formula, space group, system, experimental value, method, remark, result
ScAl2N3, I-4m2, at 2.5 GPa, -, r²SCAN, -, lattice parameter a 3.187 Å; lattice parameter c 13.64 Å; density 3.378 g/cc; average nearest-neighbor distance ⟨d_NN⟩ 1.933 Å; minimum first-shell coordination distance d_min of Sc 2.067 Å; largest Sc–ligand distance in the first coordination shell 2.067 Å
Ra₂LaOsO₆, Fm-3m, -, -, HSE06, not the ground state, lattice parameter a 8.646 Å; density 9.015 g/cc; average nearest-neighbor distance ⟨d_NN⟩ 2.223 Å
K2CaIBr3, Cm, +1% uniaxial strain along [010], -, r²SCAN, -, lattice parameter a 13.77 Å; length of lattice vector b 4.389 Å; lattice parameter c 9.339 Å; density 3.259 g/cc; average nearest-neighbor distance ⟨d_NN⟩ 3.058 Å; minimum first-shell coordination distance d_min of I 3.108 Å
Co₂ZnSi, Cmmm, -, -, r²SCAN, -, lattice parameter a 3.821 Å; length of lattice vector b 3.824 Å; lattice parameter c 5.920 Å; density 8.116 g/cc; average nearest-neighbor distance ⟨d_NN⟩ 2.371 Å; avg. distance from Si to its 8 NNs 2.323 Å
Cd₂MnI₅Cl, Cm, [100] axis strained uniaxially by +1.5%, -, r2SCAN+rVV10, -, lattice parameter a 7.242 Å; length of lattice vector b 12.42 Å; lattice parameter c 6.795 Å; density 5.162 g/cc; average nearest-neighbor distance ⟨d_NN⟩ 2.793 Å; minimum first-shell coordination distance d_min of Cd 2.759 Å
Ti4NiPd, P4/mmm, -, -, r²SCAN, -, lattice parameter a 3.041 Å; lattice parameter c 9.858 Å; density 6.496 g/cc; average nearest-neighbor distance ⟨d_NN⟩ 2.672 Å; avg. distance from Pd to its 14 NNs 2.920 Å
Cs2AgInCl6 double perovskite, Fm-3m, -, "a = 10.481 Å (cubic double perovskite (elpasolite), powder XRD)", r²SCAN, -, lattice parameter a 10.52 Å; density 4.005 g/cc; average nearest-neighbor distance ⟨d_NN⟩ 2.793 Å
Sc₃In₃Ga₂N₈, P2/m, -, -, r²SCAN, -, "lattice parameter a 5.481 Å; length of lattice vector b 6.375 Å; lattice parameter c 5.545 Å; density 6.661 g/cc; average nearest-neighbor distance ⟨d_NN⟩ 2.212 Å; ∠(a, c) of the conventional cell 109.9 °"
HfMoSi2C4, P3m1, -2% biaxial strain in the (0001) plane, -, r²SCAN, -, lattice parameter a 3.160 Å; lattice parameter c 11.09 Å; density 6.560 g/cc; average nearest-neighbor distance ⟨d_NN⟩ 1.935 Å; minimum first-shell coordination distance d_min of Si 1.847 Å; largest Si–ligand distance in the first coordination shell 1.924 Å
YS₂ (yttrium disulfide), C2/m, -, YS2 (phase not stated): density = 4.35 g/cm³ (x-ray), r²SCAN, -, lattice parameter a 8.835 Å; length of lattice vector b 4.282 Å; lattice parameter c 7.324 Å; density 3.686 g/cc; average nearest-neighbor distance ⟨d_NN⟩ 2.513 Å; avg. distance from Y to its 7 NNs 2.805 Å
B₃NP₂, Imm2, [010] axis strained uniaxially by +1.5%, -, r²SCAN, -, lattice parameter a 3.009 Å; length of lattice vector b 9.171 Å; lattice parameter c 4.228 Å; density 3.085 g/cc; average nearest-neighbor distance ⟨d_NN⟩ 1.729 Å; minimum first-shell coordination distance d_min of B 1.594 Å
RhGaS, Pmn2₁, [010] axis strained uniaxially by -1%, -, HSE06, -, lattice parameter a 2.917 Å; length of lattice vector b 5.341 Å; lattice parameter c 6.167 Å; density 7.074 g/cc; average nearest-neighbor distance ⟨d_NN⟩ 2.321 Å; minimum first-shell coordination distance d_min of S 2.267 Å